Calculated properties

According to r2SCAN meta-GGA, SrHgZn4 (P-6m2) has a magnetization M of 0.00 μB/atom.
At the r2SCAN meta-GGA level, Mg2Hf6CN7 (Fm-3m, no. 225) shows a magnetization M of 0.00 μB/atom.
At the r2SCAN meta-GGA level, Sc2Mo7C9 (P-6m2, no. 187) shows a magnetization M of 0.00 μB/atom.
At the r2SCAN+U level, Y2Mn2O7 (Fd-3m) shows a magnetization M of 0.55 μB/atom. As measured, it has a saturation moment per atom of 0.4818 μB (powder, 5 K, magnetization versus field).
At the r2SCAN+U level, Ba10AgAuV6O24 (P-3, no. 147) shows a magnetization M of 0.00 μB/atom.
At the r2SCAN meta-GGA level, Y16Cu2P8S7 (P-3m1, no. 164) shows a magnetization M of 0.00 μB/atom.
At the r2SCAN meta-GGA level, LaNiSbO6 (P312) shows a magnetization M of 0.00 μB/atom.
At the r2SCAN+rVV10 level, Ba2HgTaO6 (Fm-3m, no. 225) shows a magnetization M of 0.00 μB/atom.
According to HSE06 hybrid DFT, Bi2CoFeO6 (R3) has a magnetization M of 0.00 μB/atom.
According to r2SCAN+rVV10, Zn9Ga4Te11 (Pmm2, no. 25) has a magnetization M of 0.00 μB/atom.
At the r2SCAN meta-GGA level, LiAl2PS2 (I-4m2, no. 119) shows a magnetization M of 0.00 μB/atom.
According to HSE06 hybrid DFT, KLa2Ga3Ge5As4O2 (P2/m, no. 10) has a magnetization M of 0.00 μB/atom.
At the r2SCAN meta-GGA level, WRuSi (Pnma, no. 62) shows a magnetization M of 0.00 μB/atom.
According to r2SCANh, Ti9SiO20 (I-4, no. 82) has a magnetization M of 0.00 μB/atom.
At the r2SCAN+rVV10 level, KZnP (P6_3/mmc, no. 194) shows a magnetization M of 0.00 μB/atom.
At the r2SCAN+D4 level, Li6BiTe2 (P-3m1, no. 164) shows a magnetization M of 0.03 μB/atom.
At the GGA-PBEsol level, Nd2MgO3 (Immm) (remark: 4f moments left out) shows a magnetization M of 0.00 μB/atom.
At the HSE06 hybrid DFT level, Al4Ge3O12 (Pnma, no. 62) shows a magnetization M of 0.00 μB/atom.
According to r2SCAN meta-GGA, ThRu2P2 (P3_221, no. 154) has a magnetization M of 0.00 μB/atom.
At the GGA-PBEsol level, TaRe2B (Cmcm, no. 63) shows a magnetization M of 0.00 μB/atom.
According to r2SCAN meta-GGA, K2CdSn (Cmcm, no. 63) has a magnetization M of 0.00 μB/atom.
At the r2SCAN meta-GGA level, Ba4Ta6O19 (I23, no. 197) shows a magnetization M of 0.00 μB/atom.
At the r2SCAN meta-GGA level, TiTa5B12 (P6/mmm, no. 191) shows a magnetization M of 0.00 μB/atom.
According to r2SCAN+rVV10, Pt8Te (I4/mmm, no. 139) has a magnetization M of 0.00 μB/atom.
According to r2SCAN meta-GGA, Mg2BC (R3m, no. 160) has a magnetization M of 0.00 μB/atom.
According to HSE06 hybrid DFT, K6GeO4(SO4) (P21) has a magnetization M of 0.00 μB/atom.
At the r2SCAN meta-GGA level, Y8AuP3S4 (R-3m, no. 166) shows a magnetization M of 0.00 μB/atom.
According to r2SCAN meta-GGA, Ba2LaLuGa2O8 (P2_1, no. 4) has a magnetization M of 0.00 μB/atom.
According to r2SCAN meta-GGA, Zr2Nb4Pb (I4/mmm, no. 139) has a magnetization M of 0.00 μB/atom.
At the r2SCAN meta-GGA level, TiGeO4 (P2/c, no. 13) shows a magnetization M of 0.00 μB/atom.
According to r2SCAN meta-GGA, PbMg4GeV2O12 (I-42d) has a magnetization M of 0.00 μB/atom.
At the r2SCAN+U level, GeV2O7 (C2/c, no. 15) shows a magnetization M of 0.00 μB/atom.